Q: What does GGA-PBEsol give for AlN?
A: The volume is 10.5 Å3/atom.
As measured, it has a volume of 10.43 Å³/atom (diffraction).

Q: What does Tersoff (force field) give for Ge3Si (space group P-4m2) ((001)-plane biaxial strain: +1.5%)?
A: The volume is 22.4 Å3/atom.

Q: What does LDA give for altaite (PbTe)?
A: The volume is 32.6 Å3/atom.
As measured, it has a volume of 33.90 Å³/atom (diffraction).

Q: What does GGA-PBEsol give for LuAsO4 (space group I41/amd)?
A: The volume is 12.7 Å3/atom.
In experiments on it, the volume is 12.53 Å³/atom (diffraction).

Task: estimate the GGA-PBE result for In3PSb2 (space group Imm2).
Answer: volume 33.3 Å3/atom

Task: estimate the r²SCAN result for marcasite-type FeSe2 (pressurized to 4 GPa).
Answer: volume 16.0 Å3/atom
In the lab, FeSe2 (Pnnm) at ambient pressure shows a volume of 16.61 Å³/atom (diffraction).

Q: What does GGA-PBE give for Pd (pressurized to 5 GPa)?
A: The volume is 15.0 Å3/atom.
As measured, Pd (Fm-3m) at ambient pressure has a volume of 14.71 Å³/atom (diffraction).

Q: What does GGA-PBEsol give for Be3HgTe4 (space group P-43m)?
A: The volume is 25.0 Å3/atom.